{"compound": "B3AlN3As", "space_group": "Pm", "method": "vdW-DF-cx", "remark": "doubtful: it includes the strain energy of another functional's geometry", "formation energy [eV/atom]": -0.61}
{"compound": "RbAlF4", "space_group": "P4/mmm", "method": "DD-PBE0", "computed minimum vertical band gap [eV]": 13.56}
{"compound": "2H-WSe2", "space_group": "P6_3/mmc", "system": "-1.5% uniaxial strain along [11-20]", "method": "HSE06+D3(BJ)", "computed minimum vertical band gap [eV]": 2.029, "lab value": "unstrained WSe2 (P63/mmc): smallest direct gap 1.62 eV (spectroscopic ellipsometry)"}
{"compound": "MnPt5", "space_group": "Cmmm", "system": "-1% biaxial strain in the (010) plane", "method": "HSE06", "total magnetic moment per atom [μ_B/atom]": 0.98}
{"compound": "Tl2PdHgCl6", "space_group": "C2/m", "system": "+1.5% shear strain between [001] and [010]", "method": "r2SCAN", "εs": 11.2}
{"compound": "HfPb2GeO8", "space_group": "Pmmm", "method": "PBEsol", "remark": "without LO-TO splitting", "top zone-centre optical mode [cm-1]": 758}
{"compound": "Ag2TeBr6", "space_group": "R-3", "method": "LDA", "remark": "without LO-TO splitting", "top zone-centre optical mode [cm-1]": 181}
{"compound": "Co2NiSi3P6", "space_group": "C2", "system": "at 8 GPa", "method": "PBEsol", "minimum optical phonon frequency ω_min at the Γ point (imaginary modes negative) [cm-1]": 55.17}
{"compound": "Mo2Ru4AgAl", "space_group": "R-3m", "method": "MACE-MPA-0 (machine-learned potential)", "elastic tensor component C44 [GPa]": 61.05, "polycrystalline Poisson's ratio ν (Hill average)": 0.383, "aggregate compressional wave velocity VP [km/s]": 5.813, "vt (polycrystal) [km/s]": 2.532, "ΘD (elastic) [K]": 347.6}
{"compound": "cubic ZnS", "system": "+1% biaxial strain in the (111) plane", "method": "PET-OMat-S (machine-learned potential)", "V/N [Å³ per atom]": 20.5, "lab value": "unstrained ZnS (F-43m): volume 20.51 Å³/atom (diffraction)"}
{"compound": "Mn2CdHgS3Se", "space_group": "Pm", "method": "SCAN0", "remark": "not the ground state", "largest local spin magnetic moment μ_spin [μB]": 4.553}
{"compound": "Ag2PbGeCl6", "space_group": "R3", "method": "PBEsol", "remark": "doubtful: two programs disagree under PBEsol", "directionally averaged hole effective mass (harmonic mean) [mₑ]": 2.027}